{"compound": "Ta2NiTeSe4", "space_group": "Cmcm", "method": "r2SCAN+rVV10", "volume per atom [Å^3/atom]": 23.1}
{"compound": "NaGeN", "space_group": "P6_3mc, hexagonal", "method": "r2SCAN+rVV10", "volume per atom [Å^3/atom]": 14.1}
{"compound": "NbGd16Si7O40", "space_group": "P1, triclinic", "method": "r²SCAN", "remark": "the magnetic order is undecided", "largest site-resolved magnetic moment [μ_B]": 6.87, "μ_0M_s [T]": 0.01}
{"compound": "lithium yttrium fluoride (LiYF4)", "space_group": "I-43d, cubic", "method": "r²SCAN", "volume per atom [Å^3/atom]": 12.8, "experiment": "LiYF4 (I41/a): volume 11.93 Å³/atom (diffraction)"}
{"compound": "InCsSb", "space_group": "C2/m, monoclinic", "method": "r2SCAN+rVV10", "volume per atom [Å^3/atom]": 37.4}
{"compound": "(130)-oriented Zr2HfGe surface", "space_group": "P4_2/n, tetragonal", "method": "GGA-PBEsol", "electron work function [eV]": 3.71}
{"compound": "Ce4Tc7Ge6", "space_group": "Im-3m", "method": "GGA-PBEsol", "formation energy from the elements [eV per atom]": -0.46}
{"compound": "Ra2GeO4", "space_group": "Pbam, orthorhombic", "method": "HSE", "calculated direct gap Eg^dir [eV]": 4.90}